## chalcopyrite copper gallium sulfide
PBE results
hole mass (harmonic mean over directions): 0.351 m_e
expt.: hole mass 0.69 m_e (chalcopyrite)

## Bi2 Ge1 Te4, 2D sheet, uniaxial strain of -1.6% in the sheet plane, transverse to the shortest primitive vector
PW91 results
electron affinity: 3.9 eV

## O9 Sr3 Ti2 Zr1 in P-3m1, biaxially strained by +0.75% in the (11-20) plane
GLLB-SC results
calculated smallest direct gap: 4.631 eV

## Au1 In4 Ni7 in P2/m, strained +1.5% in shear between [100] and [010]
LDA results
density of states within about 0.4 eV of the Fermi level: 0.704 states/eV per atom

## ordered Sn0.5Ge0.5 in C2/m, +4.5% biaxial strain in (010), no Poisson relaxation
rSCAN results
remark: doubtful
mean Fermi velocity: 8.860 10⁵ m/s

## GaAl4As5 in Imm2
LDA results
lattice constant a: 3.991 Å
lattice constant b: 19.94 Å
lattice constant c: 5.633 Å
density: 4.091 g/cm³
mean distance to the nearest neighbour: 2.440 Å

## iron(II) selenide (FeSe), 2D sheet, under an in-plane biaxial strain of -1.5%
PBE results
remark: doubtful; without LO-TO splitting
highest zone-center phonon: 339 cm⁻¹

## ordered In0.5Al0.5P0.5As0.5 in R3m, biaxially strained by +2% in the (10-10) plane
GFN1-xTB (tight binding) results
volume: 24 Å³ per atom

## Li3 Pt3 Sn1 Zn1 in Pmm2
LDA results
density of states within about 0.2 eV of the Fermi level: 0.400 states/eV per atom

## Li2 N2 O3 S3 in C2, +1% [100] uniaxial strain
LDA results
volume: 13 Å³ per atom

## hcp Ni in P63/mmc, -1.5% biaxial strain in the (0001) plane
PBE results
magnetic moment: 0.7 μB per atom
expt.: unstrained Ni (fcc, Fm-3m): saturation moment per atom 0.6 μB

## Fe2 O6 Pb1 Sn1 in Fm-3m
PET-OMat-S (machine-learned potential) results
volume: 12 Å³ per atom

## ordered Ba0.5Sr0.5TiO3 in Fm-3m
rSCAN results
formation energy: -3.5 eV per atom

## GaAlPSb in I-4m2
PBEsol results
formation energy: -0.2 eV per atom

## HfVN2 in P-6m2
r2SCAN+SOC results
formation energy: -1.4 eV per atom

## cubic magnesium germanide
r2SCAN results
calculated band gap: 0.4 eV
expt.: band gap 0.57 eV

## Al4PAs2Sb in Pm
PET-OMAD-S (machine-learned potential) results
lowest optical phonon at the zone centre (negative if imaginary): 53.68 cm⁻¹

## Hf1 Pb3 S9 Ti2 in Cmmm
SevenNet-l3i5 (machine-learned potential) results
remark: without LO-TO splitting
highest zone-center phonon: 459 cm⁻¹

## Ge1 Si7 Sn4 in Pm
GFN1-xTB (tight binding) results
shear modulus (Hill average): 25.80 GPa
Young's modulus (Hill average): 69.25 GPa

## Ge1 Sb2 Se1 Te3, 2D sheet
PBE0@PBE results
calculated smallest direct gap: 1.537 eV

## pyrite-type palladium disulfide
r2SCAN+SOC results
density of states within about 0.4 eV of the Fermi level: 0.546 states/eV per atom

## ordered Cd0.25Zn0.75S0.75Se0.25 in R3m
HSE06@PBE results
calculated band gap: 2.6 eV

## ordered Hf0.75Zr0.25O2 in P1, biaxially strained by -0.75% in the (001) plane
MACE-MPA-0 (machine-learned potential) results
energy relative to the unstrained cell: 1.728 meV/atom
mean in-plane stress, positive in tension: -3.297 GPa

## copper(II) selenide (CuSe) in Cmcm, biaxially strained by -0.8% in the (001) plane
PBEsol results
remark: doubtful
mean in-plane stress, positive in tension: -1.813 GPa

## nickel germanide (NiGe) in P63/mmc
PBEsol results
density: 8.005 g/cm³
mean distance to the nearest neighbour: 2.407 Å
lattice constant a: 3.600 Å
lattice constant c: 4.854 Å
shortest distance from Ni to another atom: 2.407 Å

## Fe1 Ti1 in Pm-3m
SevenNet-l3i5 (machine-learned potential) results
remark: without LO-TO splitting
highest zone-center phonon: 180 cm⁻¹

## K1 Ni1 O4 Ti1 in Pnma
r2SCAN results
magnetic moment: 0.0 μB per atom

## TiO2 in Pbcn, on the lattice of GeO2
PBEsol results
static dielectric constant: 44
expt.: unstrained TiO2 (phase not stated): static permittivity 90 (ceramic, at 1 MHz)

## Bi1 S6 Sb3, 2D sheet
PBE results
remark: doubtful
ionization energy: 6.0 eV

## Hf1 Te4 W1, 2D sheet, at the lattice parameters of WMoTe4
LDA results
density of states within about 0.2 eV of the Fermi level: 0.702 states/eV per atom

## tetragonal BaTiO3 in P4mm
PBEsol results
remark: without LO-TO splitting
highest zone-center phonon: 523 cm⁻¹
expt.: highest zone-centre phonon 519 cm⁻¹ (polycrystal, Raman)

## BiRuTi2O6 in R3
PBE results
density of states within about 0.2 eV of the Fermi level: 0.358 states/eV per atom